Computed values

nickel germanate in I4₁/amd / PBEsol+U / largest atomic spin magnetic moment 1.784 Bohr magnetons; vs experiment: Ni2GeO4 (spinel, Fd-3m): ordered moment = 2.2 μB (for Ni, neutron diffraction)
TiO2, (110) film, about 10 Å thick, with Se for the outermost O / PBE / largest atomic spin magnetic moment 0.335 Bohr magnetons
K4Cl3Br in R-3m, neutral Br vacancy, under +1% of biaxial strain in the (0001) plane ({111} on the underlying cubic axes), 32-atom cell / r2SCAN / largest atomic spin magnetic moment 0.015 Bohr magnetons
Ca₂ZnCoSi₄O₁₂ in C2 / rVV10+U / largest atomic spin magnetic moment 2.754 Bohr magnetons
(100) VSnO₄ surface in Cmmm, d_slab = 6.5 Å / PBEsol / largest atomic spin magnetic moment 0.731 Bohr magnetons
FeNiHfTiO6 in R3 / PBE / largest atomic spin magnetic moment 3.460 Bohr magnetons
TiHf2NbO8 in Pmmm / revPBE / largest atomic spin magnetic moment 0.273 Bohr magnetons
beta-H₂NiO₂, biaxially strained by +0.75% in the (0001) plane / SCAN / largest atomic spin magnetic moment 1.725 Bohr magnetons; vs experiment: unstrained H2NiO2 (beta, brucite type, P-3m1): ordered moment = 2 μB (powder, for Ni, neutron diffraction)